## cubic Ca<sub>3</sub>MgN (space group Pm-3m)
PET-MAD-S 1.6 (machine-learned potential) results
aggregate compressional wave velocity V<sub>P</sub>: 5.969 km/s
transverse sound velocity v<sub>t</sub> of the polycrystalline aggregate: 3.556 km/s
Debye temperature from elastic constants: 401.2 K

## rocksalt scandium nitride
r²SCAN results
aggregate compressional wave velocity V<sub>P</sub>: 10.13 km/s
transverse sound velocity v<sub>t</sub> of the polycrystalline aggregate: 6.281 km/s
Debye temperature from elastic constants: 914.3 K
lab value: Debye temperature 721 K

## tetragonal CuCo<sub>2</sub>Sn (space group P4/mmm)
r²SCAN results
remark: doubtful: it relaxed to a cell whose proportions differ from the given one's by over 8%
aggregate compressional wave velocity V<sub>P</sub>: 4.921 km/s
transverse sound velocity v<sub>t</sub> of the polycrystalline aggregate: 2.585 km/s
Debye temperature from elastic constants: 361.4 K

## Heusler TaCo<sub>2</sub>Al
PET-OMat-S (machine-learned potential) results
aggregate compressional wave velocity V<sub>P</sub>: 5.607 km/s
transverse sound velocity v<sub>t</sub> of the polycrystalline aggregate: 3.035 km/s
Debye temperature from elastic constants: 427.4 K

## tetragonal FeCo<sub>2</sub>Ir<sub>2</sub>ZnGa<sub>2</sub> (space group P4/mmm), m/n superlattice, m = 2, n = 2
GGA-PBEsol results
aggregate compressional wave velocity V<sub>P</sub>: 5.311 km/s
transverse sound velocity v<sub>t</sub> of the polycrystalline aggregate: 2.800 km/s
Debye temperature from elastic constants: 402.9 K

## body-centered cubic molybdenum
PET-OMAD-S (machine-learned potential) results
aggregate compressional wave velocity V<sub>P</sub>: 6.060 km/s
transverse sound velocity v<sub>t</sub> of the polycrystalline aggregate: 2.981 km/s
Debye temperature from elastic constants: 401.1 K
lab value: longitudinal speed of sound 6250 m/s (bcc), transverse speed of sound 3.35 km/s (polycrystal, 295 K), Debye temperature 450 K (low-temperature value)

## monoclinic CaCdP (space group C2/m)
GGA-PBEsol results
aggregate compressional wave velocity V<sub>P</sub>: 4.702 km/s
transverse sound velocity v<sub>t</sub> of the polycrystalline aggregate: 2.608 km/s
Debye temperature from elastic constants: 302.5 K